crystal, space group, system, method, remark, result, experiment
Li2PbGeSe4, No. 121, "(100) slab, thickness t = 10.3 Å", optB86b-vdW, -, electron affinity χ 4.39 eV, -
CuSe (copper selenide), No. 63, -, r²SCAN, -, density of states within about 0.4 eV of the Fermi energy 0.405 states/eV per atom, -
CaO4Cl2, -, "neutral V_Cl defect in a sheet, pure-element reservoirs, 28-atom supercell", r²SCAN, -, formation energy E_f 0.88 eV, -
AgPb4 intermetallic, No. 68, -, PET-OMAD-S (machine-learned potential), -, highest zone-center phonon frequency of the computed cell 121.3 cm-1, -
RuPd7, Fm-3m, "Mn substituting for Ru, 1 in 4", HISS, "doubtful: the cells may be in different spin or electronic states, so their differences needn't come from the stated change", density of states within about 0.4 eV of the Fermi energy 0.381 states/eV per atom, -
HfZr4C4N, I4/mmm, "(110) surface, 9.3 Å film", r²SCAN, -, mean nearest-neighbour (NN) spacing 2.254 angstrom; z_max − z_min of the slab's atomic positions 7.063 angstrom; separation of the closest pair of atoms 2.127 angstrom, -
ordered Mg0.5Hg0.25Zn0.25S, No. 121, "(100) slab, thickness t = 8.5 Å", r²SCAN, -, IP 5.97 eV, -
TiVMoCo, P4mm, "(110) surface, 10.6 Å film", optB86b-vdW, -, work function Φ 4.54 eV, -
Cr9Li2Si16 (chromium lithium silicide), No. 5, middle pair, PBEsol, "doubtful: the moment doesn't fit the electron count, so bands are partly filled on this k-mesh", calculated highest occupied to lowest unoccupied eigenvalue gap 0.000 eV, -
Ir2Co3, I4/mmm, "(110) surface, 5.6 Å film", HSE06, -, net magnetization 1.55 Bohr magnetons per atom, -
Ta3Ti2VC6 (tantalum titanium vanadium carbide), No. 2, -, AM05, -, density of states within about 0.4 eV of the Fermi energy 0.355 states/eV per atom, -
Zr4TaN4 (zirconium tantalum nitride), No. 87, "(001) slab, thickness t = 6.9 Å", HSE06, doubtful: it includes the strain energy of another functional's geometry, surface energy σ 1.71 J m-2, -
Cr3Si-type Mo3Pt, -, "W_Mo defect, 1 of 24 replaced", r²SCAN, -, cell length a 4.986 angstrom; mean distance between the dopant and its 14 nearest neighbours 2.899 angstrom; change in cell volume per atom 0.058 %, -
GeO2, No. 62, "(100) slab, thickness t = 7.2 Å", revTPSS, doubtful: it includes the strain energy of another functional's geometry, surface energy σ 1.06 J m-2, -
LaNi6Cu6 intermetallic, No. 12, -, LDA, -, density of states within about 0.4 eV of the Fermi energy 0.826 states/eV per atom, -
HgZnSeTe, Pmn21, "(100) surface, 4.3 Å film", r2SCAN+SOC, -, surface energy σ 0.18 J m-2, -
BaZrPd2Sb2, P-3m1, -, PET-OMAD-S (machine-learned potential), -, volume per atom 23.8 A^3/atom, -
Ta2PdS6 (tantalum palladium sulfide), No. 12, "N_S defect (site 2 of 3), 1 of 18 replaced", rVV10, -, density of states within about 0.4 eV of the Fermi energy 0.219 states/eV per atom, -
D022 NbPd3, No. 139, "Hf_Pd defect (site 1 of 2), 1 of 27 replaced", PBEsol, -, ΔE_sub 0.38 eV, -
orthorhombic perovskite CdSnO3, -, -, HSE06, -, calculated maximum bandgap in the neighbourhood of the Fermi energy 2.611 eV; calculated highest occupied to lowest unoccupied eigenvalue gap 2.611 eV, band gap 3.0 eV (powder)
HfWO4, -, "(100) film, about 10 Å thick ({110} on the underlying tetragonal axes)", LDA, -, density of states within about 0.2 eV of the Fermi energy 0.425 states/eV per atom, -
Ir, No. 194, "(0001) slab, thickness t = 6.6 Å", r2SCAN+SOC, -, work function Φ 5.70 eV, "Ir (fcc, Fm-3m): work function 5.27 eV (298 K)"
Sc6Ge2PS3, No. 12, "neutral V_Ge defect, pure-element reservoirs, 36-atom supercell", PET-OMAD-S (machine-learned potential), -, formation energy E_f 1.93 eV, -
Y3AuAl3Si2 (yttrium gold aluminum silicide), No. 189, "(10-10) slab, thickness t = 6.0 Å", r²SCAN, -, density of states within about 0.2 eV of the Fermi energy 0.230 states/eV per atom, -
ordered Mg0.2Cd0.8O, -, "(001) thin film, ~9 Å thick, outermost Cd replaced by Zn", HSE06, -, calculated energy gap 1.96 eV, -
MnPdTe2, R3m, "sheet, 2 layers", HSE06, -, density of states within about 0.2 eV of the Fermi energy 0.347 states/eV per atom; spin polarization near the Fermi level 22.09 %; largest atomic spin magnetic moment 4.354 μ_B, -
CaMgLaAg intermetallic, No. 99, "(110) slab, thickness t = 8.0 Å", HISS+SOC, doubtful: it includes the strain energy of another functional's geometry, surface energy σ 0.74 J m-2, -
CdAl4P4Se, R3m, "neutral Al vacancy (site 4 of 4), 40-atom cell, from the pure elements", WC, doubtful: it includes the strain energy of another functional's geometry, formation energy E_f 5.01 eV, -
RuB2 (ruthenium boride), No. 59, "W_Ru defect, 1 of 8 replaced", LDA, -, density of states within about 0.4 eV of the Fermi energy 0.209 states/eV per atom, -
Y4RuIr2 intermetallic, No. 166, -, PBEsol, -, lowest zone-center optical phonon frequency (negative if imaginary) 76.02 cm-1, -
Cu4BeZnGe2Se6Te2, No. 6, -, PET-MAD-S 1.6 (machine-learned potential), -, E_form -0.37 eV atom⁻¹, -
Ti4VGa5 intermetallic, No. 123, "(110) slab, thickness t = 7.7 Å", LDA, doubtful: it includes the strain energy of another functional's geometry, surface energy σ 1.81 J m-2, -